With SevenNet-l3i5 (machine-learned potential), we obtain for InBN<sub>2</sub> [R3m, no. 160] a min. optical phonon freq. at Γ (imag. as negative) of 184.6 cm^-1.

Calculations on monoclinic dicopper tin trisulfide (-2.4% (001) biaxial strain) with SevenNet-0 (machine-learned potential) yield an atomic volume of 19.9 Å3/atom. As measured, unstrained Cu2SnS3 (Cc) has a volume of 20.06 Å³/atom (293 K, diffraction).

Calculations on the Co-Ni-Cu compound CoNiCu [C2, no. 5] (-4.5% (010) biaxial strain) with MACE-MPA-0 (machine-learned potential) yield an atomic volume of 10.7 Å3/atom.

With PBE, we obtain for zirconium niobium oxide (Zr<sub>2</sub>NbO<sub>6</sub>) [P-3m1, no. 164] an electronic DOS in a window of about ±0.2 eV centered on the Fermi energy of 0.664 states/eV per atom.

Calculations on BaHfSbBi [R3m] with PET-MAD-S 1.6 (machine-learned potential) yield an atomic volume of 33.3 Å3/atom.

With PBE, we obtain for the Co-Cu-Sn compound CoCuSn<sub>2</sub> [P-3m1, no. 164] an atomic volume of 18.6 Å3/atom.

With PBEsol, we obtain for scandium indium oxide (ScInO<sub>3</sub>) [R32, no. 155] (R32-type order, 88% pairs of dissimilar atoms) an atomic volume of 12.2 Å3/atom.

With PET-OMAD-S (machine-learned potential), we obtain for ordered Mg<sub>0.5</sub>Zn<sub>0.5</sub>O [Pm, no. 6] an atomic volume of 11.9 Å3/atom.

With PBE, we obtain for scandium zinc indium carbide (ScZnInC<sub>2</sub>) [P-4m2, no. 115] (remark: without LO-TO splitting) a top zone-centre optical mode of 495 cm^-1.

With PBE, we obtain for manganese tin nitride (MnSnN<sub>2</sub>) [C2/m, no. 12] a shortest N nearest-neighbour distance of 2.245 Å and a longest center-to-vertex distance in the N coordination polyhedron of 2.329 Å.

With PBE+D3(BJ), we obtain for AuP<sub>2</sub>SbSe<sub>6</sub> [C2, no. 5] (remark: doubtful) a hole eff. mass (directional harmonic avg.) of 0.665 m_0.

With PBEsol, we obtain for ordered LiTa<sub>0.5</sub>Nb<sub>0.5</sub>O<sub>3</sub> [R3, no. 146] (-1% axial strain in the [0001] direction) (remark: doubtful) an electron effective mass of 1.23 m_0.

With vdW-DF-cx, we obtain for cubic CsSnCl3 [Pm-3m] a shear modulus (VRH average) of 11.42 GPa, a Young's modulus E in the Hill approximation of 29.83 GPa, an elastic constant C<sub>11</sub> of 60.47 GPa, an elastic constant C<sub>12</sub> of 8.23 GPa and an elastic constant C<sub>44</sub> of 6.06 GPa.

With HSE06, we obtain for La<sub>2</sub>BeSb<sub>2</sub>S [P-6m2, no. 187] a calculated E<sub>g</sub> (direct) of 1.118 eV.

Calculations on GaInNAs [R3m, no. 160] (-1% (11-20) biaxial strain) with PBEsol yield an electronic DOS in a window of about ±0.2 eV centered on the Fermi energy of 0.316 states/eV per atom.

Calculations on AlB<sub>3</sub>N<sub>4</sub> [Pmm2, no. 25] with TPSS yield a calculated E<sub>g</sub> (direct) of 2.925 eV.

Calculations on the Ru-Ir-Co compound Ru<sub>2</sub>IrCo [P3m1, no. 156] (+1% (0001) biaxial strain) with PBE yield an atomic volume of 13.6 Å3/atom.

Calculations on RuRhAgAl [F-43m] with PBEsol yield an atomic volume of 14.3 Å3/atom.

Calculations on TaSiAs [P4/nmm] (+0.5% biaxial strain in the (001) plane) with PET-OMAD-S (machine-learned potential) yield an E(ε) − E(0) of 0.724 meV per atom and a direction-averaged in-plane stress σ<sub>ip</sub> (positive for tension) of 1.450 GPa.

Calculations on Cu<sub>3</sub>Cd<sub>2</sub>S<sub>3</sub>Se<sub>2</sub> [R3m, no. 160] with MACE-MPA-0 (machine-learned potential) yield an elastic constant C<sub>44</sub> of 13.17 GPa.

Calculations on Be<sub>2</sub>Li<sub>2</sub>GeS [P4mm, no. 99] with LDA yield a calculated band gap E<sub>g</sub> of 0.51 eV.

Calculations on Hf5N5O2 [C2/m] (+0.8% biaxial strain in the (001) plane) with PBE yield a lattice constant a of 10.49 Å, a unit cell dimension b of 3.093 Å, a unit-cell parameter c of 9.070 Å, a D<sub>calc</sub> of 11.65 g/cm3, a mean distance to the closest neighbouring atom of 2.179 Å and a shortest Hf nearest-neighbour distance of 2.114 Å.

With PBE, we obtain for strontium silver indium oxide (Sr<sub>2</sub>AgInO<sub>4</sub>) [P4/mmm, no. 123] an atomic volume of 18.2 Å3/atom.

Calculations on lanthanum yttrium aluminum oxide (LaY<sub>2</sub>AlO<sub>6</sub>) [Pmn2<sub>1</sub>, no. 31] with MACE-MPA-0 (machine-learned potential) yield a min. optical phonon freq. at Γ (imag. as negative) of 46.17 cm^-1.

Calculations on yttrium scandium nitride (Y<sub>2</sub>Sc<sub>5</sub>N<sub>7</sub>) [Immm, no. 71] with PBEsol yield a formation energy per atom of -1.98 eV per atom.

With PBE, we obtain for ordered Ta<sub>0.5</sub>Nb<sub>0.5</sub>N [Pmma, no. 51] a calculated band gap E<sub>g</sub> of 0.00 eV.

With PBE+U, we obtain for Mn<sub>3</sub>O<sub>4</sub>F<sub>2</sub> [Pnnm, no. 58] a max. atomic spin moment m<sub>s</sub> of 3.950 Bohr magnetons.

Calculations on Ga3PAs2 [P3m1] (at 2 GPa) with HSE06@PBE yield a calculated E<sub>g</sub> (direct) of 1.321 eV.

With PBE, we obtain for ordered Pb<sub>2</sub>SnS<sub>2</sub>Te<sub>0.5</sub>Se<sub>0.5</sub> [Amm2, no. 38] a lattice constant a of 6.024 Å, a unit cell dimension b of 6.031 Å, a unit-cell parameter c of 19.57 Å, a D<sub>calc</sub> of 6.545 g/cm3 and a mean distance to the closest neighbouring atom of 2.830 Å.

Calculations on Bi<sub>3</sub>TeSe<sub>2</sub> [P-3m1, no. 164] (-3% (0001) biaxial strain) with PET-OMat-S+D3(BJ) (machine-learned potential) yield an E(ε) − E(0) of 7.100 meV per atom and a direction-averaged in-plane stress σ<sub>ip</sub> (positive for tension) of -1.376 GPa.

With rev-vdW-DF2, we obtain for ordered W<sub>0.5</sub>Mo<sub>0.5</sub>Se<sub>0.5</sub>Te<sub>1.5</sub> [P3m1, no. 156] a min. optical phonon freq. at Γ (imag. as negative) of 24.27 cm^-1.

Calculations on PdCoSi<sub>2</sub>Ge<sub>2</sub> [R-3m, no. 166] with PET-OMat-S (machine-learned potential) yield an elastic constant C<sub>44</sub> of 45.63 GPa.